First-principles data

YScPdPt (Amm2), on the lattice of YScPdCu by r2SCAN+SOC => computed energy gap 0.00 eV
Ti7NbC4 (R3m) by TM => computed energy gap 0.00 eV
tetragonal Ga₂MgSiN₄ (#121), (001) plane strained biaxially by +3% by evGW@r2SCAN => computed energy gap 4.58 eV
monoclinic ZnLiNaSiSe₄ (#7) by DD-r2SCANH => computed energy gap 4.13 eV
trigonal Zn₅MgS₄Te₂ (#156) by HSE12s => computed energy gap 1.25 eV
tetragonal Au₂ScYMg (#119) by DFT-r2SCAN => computed energy gap 0.00 eV
orthorhombic Tl₂Ba₂O₅ (#46), (001) plane strained biaxially by -1.2% by DFT-r2SCAN => computed energy gap 0.00 eV
hexagonal LuAlO₃ (#187) by r2SCAN+D3(BJ) => computed energy gap 2.86 eV
2H-TaS2 (P63/mmc), +1.5% biaxial strain in the (0001) plane by r2SCAN+D3(BJ) => computed energy gap 0.00 eV
orthorhombic ordered In₀.₅Al₀.₅N (#25) by DFT-HSE06 => computed energy gap 2.02 eV; vs measured: In0.5Al0.5N (alloy, wurtzite, P63mc): optical gap 2.56 eV (film, sputtered on sapphire, degenerate n-type 10^20-10^21 cm-3, Burstein-Moss shifted)
tetragonal CuCo₂SrO₄ (#123) by PBEsol+SOC => computed energy gap 0.00 eV
SrTa2O6 (P-31m) by DFT-HSE06 => computed energy gap 5.98 eV; vs measured: SrTa2O6 (Pnma): band gap 4.4 eV (powder, diffuse-reflection absorption spectroscopy)